Computed values

When KLaSn2O6 in Imm2 is calculated with DFT-LDA, the theoretical smallest direct gap is 1.857 eV.

We ran DFT (PBEsol) on Pb3Nb2O8 in R-3m (on the lattice of Ba3Nb2O8) and found that its theoretical smallest direct gap is 3.193 eV.

When KFrF2 in R-3m, No. 166 ((0001) plane strained biaxially by -1.2%) is calculated with CAM-B3LYP, the theoretical smallest direct gap is 10.23 eV.

When Mg5S2Se2Te in R3m, No. 160 is calculated with TM, the theoretical smallest direct gap is 1.638 eV.

We ran DFT (PBEsol) on B5N4As in I-4, No. 82 and found that its theoretical smallest direct gap is 3.280 eV.

When SrMg2Bi2 in I4/mmm (+2% biaxial strain in the (001) plane) is calculated with MN12-SX, the theoretical smallest direct gap is 0.714 eV.

In experiments on unstrained MgTe (F-43m), the band gap is 3.6 eV. We ran DSH on MgTe in R-3m (-2% uniaxial strain along [11-20]) and found that its theoretical smallest direct gap is 3.719 eV.

When GaAl3In2As4P2 in Cm, No. 8 (under 4 GPa) is calculated with GW (G0W0@r²SCAN), the theoretical smallest direct gap is 1.504 eV.

When InCdTlCl6 in P312, No. 149 is calculated with HSE06 hybrid DFT, the theoretical smallest direct gap is 4.561 eV.

We ran HSE06 hybrid DFT on MgH4O2Br2 in C2/m, No. 12 and found that its theoretical smallest direct gap is 5.952 eV.

When LaAgO2 in R-3m, No. 166 is calculated with DFT-LDA, the theoretical smallest direct gap is 3.026 eV.

We ran HISS+SOC on RaTe (radium telluride) in Fm-3m, No. 225 and found that its theoretical smallest direct gap is 2.641 eV.

When BAs (zinc blende, F-43m) at ambient pressure is measured, the smallest direct gap is 4.12 eV (300 K, spectroscopic ellipsometry). When cubic BAs in F-43m (at 12 GPa) is calculated with DFT-LDA, the theoretical smallest direct gap is 3.450 eV.

When ZrBiCuS4 in Imma, No. 74 is calculated with DSH, the theoretical smallest direct gap is 1.157 eV.

When TaHfScO6 in P42nm, No. 102 ([100] axis strained uniaxially by +4.5%) is calculated with HSE06 hybrid DFT, the theoretical smallest direct gap is 5.087 eV.

When Al2Sr3As3P in C2, No. 5 ([100] axis strained uniaxially by +2.4%) is calculated with HSE06 hybrid DFT, the theoretical smallest direct gap is 1.817 eV, the energy relative to the unstrained cell is 3.525 meV/atom and the uniaxial stress, positive in tension is 1.740 GPa.

When GeSi6C7 in R3m, No. 160 (at the lattice parameters of SnSi6C7) is calculated with r2SCAN meta-GGA, the theoretical smallest direct gap is 3.492 eV.

We ran HSE06 hybrid DFT on MgAg2GeSe4 in I-4 and found that its theoretical smallest direct gap is 1.583 eV.

We ran DD-r²SCANH on LaVO4 in Pban and found that its theoretical smallest direct gap is 4.625 eV.

We ran evGW@r²SCAN on BiHgAgF6 in P3, No. 143 and found that its theoretical smallest direct gap is 5.542 eV.

We ran mTASK on Ga2Na2OSe3 in C2, No. 5 and found that its theoretical smallest direct gap is 3.932 eV.

When CeNI in P4/nmm, No. 129 is calculated with B3PW91, the theoretical smallest direct gap is 2.557 eV.

When Ga4Pb3CaO10 in P1, No. 1 is calculated with HSE06 hybrid DFT, the theoretical smallest direct gap is 2.682 eV.

In the lab, Al2O3 (hR10, R-3c) shows a band gap of 8.7 eV (ceramic, >99% purity). When Al2O3 (aluminum(III) oxide) in R3m, No. 160 is calculated with HSE06 hybrid DFT, the theoretical smallest direct gap is 6.065 eV.

When Nb5TaZr2O12 in P1, No. 1 is calculated with r2SCAN meta-GGA, the theoretical smallest direct gap is 1.448 eV.

Experiment gives ZnS0.2Se0.8 (P63mc) a band gap of 2.84 eV (nanostructure, UV-vis absorption edge). When ordered ZnS0.2Se0.8 in R3m, No. 160 is calculated with DFT (PBEsol), the theoretical smallest direct gap is 1.275 eV.

We ran DSH on Li3Ti3Ir3SnSi2 in Imm2 (+0.75% biaxial strain in the (100) plane) and found that its theoretical smallest direct gap is 1.815 eV.

When SrSeO4 (strontium selenate) in I41/a, No. 88 ((001) plane strained biaxially by -2.25%) is calculated with B1WC, the theoretical smallest direct gap is 5.670 eV.

When ordered AlTe0.5Se0.5 in P-6m2, No. 187 is calculated with HSE06+D3, the theoretical smallest direct gap is 2.120 eV.

We ran GLLB-SC on Mg2SeTe in R-3m (-1.6% biaxial strain in the (0001) plane) and found that its theoretical smallest direct gap is 2.561 eV.

We ran PBEsol+D3 on ordered AlSe0.5S0.5 in Cm, No. 8 and found that its theoretical smallest direct gap is 2.123 eV.

When Zn4As2IBr in I-4, No. 82 ((100) plane strained biaxially by -1.6%) is calculated with GW (G0W0@HSE06), the theoretical smallest direct gap is 2.619 eV.